Calculated properties

| Compound | Symmetry | Case | Theory | Remark | Result | expt. |
|---|---|---|---|---|---|---|
| V2Na2K2O5 | P21/c | - | PBE+U | - | largest on-site spin moment 1.850 μB | - |
| NiCoF4 | Cmmm | - | HSE06 | - | largest on-site spin moment 2.779 μB | - |
| MnZnSb2O7 | C2 | +0.8% uniaxial strain along [010] | LDA | - | largest on-site spin moment 4.654 μB; energy relative to the unstrained structure 0.080 meV per atom; uniaxial normal stress (compression negative) 0.268 GPa | - |
| Fe2MgF8 | I422 | - | r2SCAN | - | largest on-site spin moment 4.280 μB | - |
| MnTiSr2O6 | Fm-3m | - | r2SCAN | - | largest on-site spin moment 2.770 μB | - |
| La2NiSnO6 | P21/c | - | r²SCANh | - | largest on-site spin moment 1.712 μB | - |
| clinopyroxene CoCaSi2O6 | - | [010] axis strained uniaxially by -1% | PBEsol+U | - | largest on-site spin moment 2.654 μB | unstrained CoCaSi2O6 (C2/c): ordered moment 3.3 μB (for Co, neutron powder diffraction) |
| BaFe9Ge2 | I41/amd | - | PBE | - | largest on-site spin moment 2.370 μB | - |
| Fe3YSr2O8 | P4/mmm | - | PBE+U | - | largest on-site spin moment 4.170 μB | - |
| MnCl2 | Fm-3m | - | PBE+D2 | not the ground state | largest on-site spin moment 4.527 μB; relative energy vs. the R-3m polymorph 312.8 meV per atom | - |
| Mn3K2Cs2O6 | C2/m | - | PBE+U | - | largest on-site spin moment 3.710 μB | - |
| CoZnRbF6 | Imma | - | r2SCAN | - | largest on-site spin moment 3.210 μB | - |